| Crystal | Symmetry | System | lab value | Functional | Remark | Result |
|---|---|---|---|---|---|---|
| Zn3Se2Te | P3m1 | Cl_Se (site 1 of 2), 1 of 8 replaced | - | HSE06 hybrid DFT | - | theoretical widest gap near the Fermi level 1.237 eV; theoretical gap between filled and empty levels 0.000 eV |
| ilmenite nickel(II) titanate | R-3 | Pt_Ni, 1 of 8 replaced | - | DD-r²SCANH | not the ground state | theoretical gap between filled and empty levels 1.595 eV; net spin moment of the cell 14 μB; largest spin moment on one atom 1.725 μB |
| Zr6CO2 | P-31m | - | - | HSE06 hybrid DFT | - | density of states within about 0.4 eV of the Fermi level 0.585 states/eV per atom; shear modulus (Hill average) 68.16 GPa; Young's modulus (Hill average) 180.5 GPa; elastic constant C11 288.6 GPa; elastic constant C12 119.8 GPa; elastic constant C13 106.6 GPa |
| calcium lanthanum iron oxide CaLaFe2O6 | Pmn2_1 | - | - | HISS | - | largest spin moment on one atom 4.004 μB |
| ZrTe3 | P21/m | - | - | rMS-RPBEl | doubtful: it includes the strain energy of another functional's geometry | energy of formation -0.7 eV per atom |
| barium niobium chromium oxide Ba3NbCr2O9 | P-3m1 | V_Ba^× (site 2 of 2), 30-atom supercell, referenced to the pure elements | - | rMS-RPBEl | doubtful: it includes the strain energy of another functional's geometry | defect formation energy 7.0 eV |
| barium titanium lead oxide Ba3Ti2PbO9 | Amm2 | V_Ba^× (site 2 of 2), 30-atom simulation cell | - | DFT (PBEsol) | - | net spin moment of the cell 1.942 μB; largest spin moment on one atom 0.262 μB |
| Co-Pt compound CoPt3 | R-3m | (11-20)-oriented surface, 8.2 Å thick layer | - | DFT (PBEsol) | - | density of states within about 0.2 eV of the Fermi level 1.383 states/eV per atom; spin polarisation near the Fermi level -25.10 %; largest spin moment on one atom 2.140 μB |
| Mg2YAu2 | I4/mmm | Cu substituting for Au, 1 in 10 | - | r²SCAN+SOC | doubtful: it includes the strain energy of another functional's geometry | substitution energy 1.4 eV |
| TlGeF2Br | P2_1/m | nanosheet, 3 ML | - | TM | doubtful: the cell may not be fully relaxed | electron affinity 3.2 eV |
| W2MoS4Te2 | - | nanosheet | - | HSEsol | doubtful | ionization potential 5.1 eV |
| Ru-Co-Ni-Al compound RuCo2Ni3Al6 | P2/m | - | - | SevenNet-l3i5 (machine-learned potential) | - | shear modulus (Hill average) 59.09 GPa; Young's modulus (Hill average) 160.6 GPa; Poisson's ratio (Hill average) 0.359 |
| Ti-Ta compound Ti8Ta | I4/mmm | (100)-oriented surface, 8.7 Å thick layer | - | MS-PBEl | - | work function 3.1 eV |
| calcium zinc phosphide CaZn2P2 | P-3m1 | (10-11)-oriented surface, 9.2 Å thick layer | - | HSE06@PBE | - | electron affinity 3.5 eV |
| MgTiN2 | R-3m | (11-20) surface, 13.5 Å film | - | DFT (PBEsol) | - | electron affinity 3.5 eV |
| Zr-Ta compound ZrTa2 | P6_3/mmc | (10-10)-oriented surface, 9.6 Å thick layer | - | r2SCAN meta-GGA | - | density of states within about 0.2 eV of the Fermi level 1.255 states/eV per atom |
| haydeeite (MgH6Cu3O6Cl2) | - | V_Cu^×, 36-atom simulation cell | - | HISS | doubtful | theoretical widest gap near the Fermi level 2.923 eV |
| AgBC4N4 (silver tetracyanoborate) | P-43m | Cl_C, Cl doping level: 6.25% | - | HSE06 hybrid DFT | - | theoretical widest gap near the Fermi level 1.871 eV; net spin moment of the cell 1 μB |
| Ti2FeIn | P4/mmm | (110) surface, 8.2 Å film | - | r2SCAN meta-GGA | - | work function 4.5 eV |
| magnesium lead tin selenide MgPbSnSe3 | P3m1 | (11-20)-oriented surface, 10.3 Å thick layer | - | r2SCAN meta-GGA | - | surface energy 0.4 J/m² |
| CrB-type tungsten monoboride | - | Ag_W, 1 of 14 replaced | - | HSE06 hybrid DFT | - | density of states within about 0.4 eV of the Fermi level 0.290 states/eV per atom |
| zirconium palladium telluride ZrPdTe4 | P-3m1 | Te_Zr^×, 24-atom supercell, referenced to the pure elements | - | r²SCAN+rVV10 | - | defect formation energy 3.9 eV |
| ZrI2 (zirconium diiodide) | - | nanosheet | - | HSE06 hybrid DFT | - | electron affinity 3.6 eV |
| Ga2PAs | Pmc2_1 | V_P^× (site 1 of 2), 32-atom simulation cell | undoped Ga2PAs (alloy, F-43m): band gap = 2.0 eV (300 K) | HSE06 hybrid DFT | - | theoretical widest gap near the Fermi level 0.300 eV |